DFT results

crystal, symmetry, system, functional, remark, result, experiment
Rb2Na2SeTe, P4mm, -, GGA-PBEsol, -, volume per atom 33.2 Å³ per atom, -
Nb8Ag, I4/mmm, -, GGA-PBEsol, -, electronic DOS in a window of about ±0.2 eV centered on the Fermi energy 0.954 states/eV per atom, -
ordered Hf0.5Zr0.5Cr2, "F-43m, cubic", -, AM05, -, volume per atom 14.4 Å³ per atom, -
Ba2ScBiO6, "R-3, rhombohedral", (0001) plane strained biaxially by -2%, SevenNet-0 (machine-learned potential), without LO-TO splitting, highest Γ-point phonon frequency 681 1/cm, -
Sr2ZnCd3Sn2Si2, "C2, monoclinic", -, r²SCAN, -, frequency of the lowest Γ-point optical mode (negative values denote imaginary frequencies) -56.43 1/cm, -
Pb2GeSiTe8, C2/m, -, r2SCAN+rVV10, -, electronic DOS in a window of about ±0.4 eV centered on the Fermi energy 0.344 states/eV per atom, -
BaMgAuAg, "R3m, rhombohedral", -, MACE-MPA-0 (machine-learned potential), -, elastic modulus C44 13.97 GPa; Poisson's ratio (Voigt–Reuss–Hill average) 0.270; isotropic aggregate VP 2.813 km/s; vt (polycrystal) 1.579 km/s; Debye temperature from elastic wave velocities 171.2 K, -
Na2CdSiSe4, I-4, -, PET-OMat-S+D3(BJ) (machine-learned potential), doubtful: it relaxed to a cell whose proportions differ from the given one's by over 8%, elastic modulus C11 61.58 GPa; elastic modulus C12 21.73 GPa; elastic modulus C13 25.75 GPa; elastic modulus C33 20.56 GPa; elastic modulus C44 14.69 GPa, -
CuGeP2, "I-42d, tetragonal", -, HSE12, -, electronic DOS in a window of about ±0.2 eV centered on the Fermi energy 0.404 states/eV per atom, -
MgIn2HfO6, "R3, rhombohedral", "-4.5% [11-20] uniaxial strain, lateral dimensions fixed", HSE, -, calculated Eg^dir 4.461 eV; strain-induced change in total energy 23.65 meV atom⁻¹; uniaxial stress (tension positive) -14.25 GPa, -
CsMg4PAs2, P4/mmm, -, vdW-DF-cx, -, calculated band gap Eg 1.36 eV, -
HfNbC2, "P4/mmm, tetragonal", -, vdW-DF-C09, -, electronic DOS in a window of about ±0.2 eV centered on the Fermi energy 0.298 states/eV per atom; average band velocity magnitude at EF 7.057 10⁵ m/s, -
SrCu2GeSi, "I4mm, tetragonal", -, HSE, -, calculated band gap Eg 0.00 eV, -
RbNa2P, "Pmmn, orthorhombic", -, HSE, -, frequency of the lowest Γ-point optical mode (negative values denote imaginary frequencies) 51.39 1/cm, -
SrCu2O2, "I4_1/amd, tetragonal", +0.8% uniaxial strain parallel to [110], r²SCAN, -, lattice parameter a 5.472 Å; unit-cell parameter c 9.778 Å; D_calc 5.597 g/cm3; average nearest-neighbor distance ⟨dNN⟩ 1.956 Å; shortest center-to-vertex distance in the O coordination polyhedron 1.833 Å; longest center-to-vertex distance in the O coordination polyhedron 1.833 Å, "unstrained SrCu2O2 (I41/amd): a = 5.48 Å (single crystal, X-ray diffraction), density = 5.51 g/cm³ (single crystal, direct density measurement)"
magnesium telluride, "R-3m, rhombohedral", (0001) plane strained biaxially by -0.5%, DD-r2SCANH, -, calculated band gap Eg 3.37 eV, unstrained MgTe (F-43m): band gap = 3.6 eV